* Ca2Os2Si2C [C2/m, monoclinic]: SCAN+rVV10 calculated bandgap energy 0.00 eV
* HfIr [P4/mmm, tetragonal], at the lattice parameters of NbIr: WC mean density of states in a window of roughly ±0.2 eV centred on E_F 0.793 states/eV per atom, average Fermi velocity 6.394 10⁵ m/s
* Zr2Nb2Cu [I4/mmm, tetragonal]: PBEsol mean density of states in a window of roughly ±0.2 eV centred on E_F 1.113 states/eV per atom, G_H 39.46 GPa, Young's modulus (Voigt–Reuss–Hill average) 107.8 GPa, C11 205.5 GPa, C12 106.7 GPa, C13 110.0 GPa
* YTi3Al8 [R3m, rhombohedral]: HSE06 cell volume per atom 16.9 Å^3/atom
* AlScO3 [P21/m]: PBEsol calculated bandgap energy 4.41 eV
* Cu2In2Sn [P-3m1, trigonal]: LDA (remark: doubtful: it includes the strain energy of another functional's geometry) ΔE_f 0.08 eV atom⁻¹
* ZnGa4P4S [R3m, rhombohedral], +0.5% isotropic strain within the (11-20) plane: HSE06 calculated lowest direct band-gap energy E_dir 2.403 eV
* V2MoCu [P4/mmm, tetragonal]: MS-B86bl calculated bandgap energy 0.00 eV
* Cd2MgSTe2 [Imm2, orthorhombic]: r2SCAN cell volume per atom 30.8 Å^3/atom
* In2GeTe [I-42d, tetragonal], -1.6% isotropic strain within the (001) plane: vdW-DF-cx strain energy per atom 2.704 meV atom⁻¹, average in-plane normal stress (+ tensile, − compressive) -0.910 GPa
* WC-type ZrS, +1% isotropic strain within the (10-10) plane: rMS-RPBEl cell volume per atom 18.1 Å^3/atom; vs experimental value: unstrained ZrS (P4/nmm): volume = 19.88 Å³/atom (diffraction)
* CdPbS2 [P4/mmm, tetragonal]: r2SCAN unit-cell edge length a 4.054 Å, unit-cell parameter c 5.729 Å, theoretical density 6.766 g/cm3, average nearest-neighbor distance 2.864 Å
* MgSc3O [Pm-3m, cubic], under +4.5% shear between [110] and [001]: SevenNet-l3i5 (machine-learned potential) strain energy per atom 5.064 meV atom⁻¹, shear stress component 2.006 GPa
* PtRh [R-3m, rhombohedral]: r2SCAN cell volume per atom 14.6 Å^3/atom
* SrAg2P2 [I4/mmm]: HSE06 calculated bandgap energy 0.00 eV
* Mg4P6Sb12S [I-43m, cubic]: r2SCAN mean density of states in a window of roughly ±0.4 eV centred on E_F 0.305 states/eV per atom
* AuCuCoSn [P3m1, trigonal], at p = 10 GPa: PBEsol calculated bandgap energy 0.00 eV
* Zr2SnS5Se [P3m1], at 1 GPa: TASK calculated lowest direct band-gap energy E_dir 1.766 eV
* MgSbSe2I [C2/m, monoclinic], -1.6% uniaxial strain parallel to [100]: PBEsol (remark: without LO-TO splitting) highest optical phonon frequency at Γ 270 cm⁻¹
* Sn7Ge9 [P3m1, trigonal]: GFN1-xTB (tight binding) (remark: without LO-TO splitting) highest optical phonon frequency at Γ 267 cm⁻¹
* FeCo3Mn4 [Im-3m]: HSE06 calculated bandgap energy 0.00 eV
* Cd2Zn3Se3Te2 [R3m, rhombohedral], +1% isotropic strain within the (11-20) plane: PET-OMat-S (machine-learned potential) (remark: without LO-TO splitting) highest optical phonon frequency at Γ 213 cm⁻¹
* NiAs-type PdTe, +0.5% isotropic strain within the (0001) plane: PBEsol mean density of states in a window of roughly ±0.2 eV centred on E_F 0.512 states/eV per atom, average Fermi velocity 5.907 10⁵ m/s, strain energy per atom 0.570 meV atom⁻¹, average in-plane normal stress (+ tensile, − compressive) 0.908 GPa
* kesterite Ag2ZnGeS4 [I-4]: r2SCAN (remark: without LO-TO splitting) highest optical phonon frequency at Γ 373 cm⁻¹
* W2TiMoTe8 [P-6m2, hexagonal], +0.75% uniaxial strain parallel to [11-20]: r2SCAN+rVV10 cell volume per atom 26.3 Å^3/atom
* Al3B2N5 [R3m, rhombohedral]: PET-MAD-S 1.6 (machine-learned potential) ΔE_f -1.18 eV atom⁻¹
* rocksalt SrO, +1.5% uniaxial strain parallel to [001]: r2SCAN strain energy per atom 1.779 meV atom⁻¹, uniaxial stress σ (positive in tension) 2.264 GPa
* BaWSe4 [I41/amd, tetragonal], +2% isotropic strain within the (001) plane: PBEsol strain energy per atom 3.398 meV atom⁻¹, average in-plane normal stress (+ tensile, − compressive) 0.724 GPa
* CdGaBiSe [R3m, rhombohedral]: HSE06 lowest zone-centre optic mode frequency (negative when imaginary) 36.05 cm⁻¹
* stannite Ag2ZnSnS4: HSE06 cell volume per atom 23.2 Å^3/atom
* MgPb3O4 [P-43m, cubic]: r2SCAN lowest zone-centre optic mode frequency (negative when imaginary) -169.6 cm⁻¹
* Ca2ScAuO6 [Fm-3m, cubic]: HSE06 cell volume per atom 12.4 Å^3/atom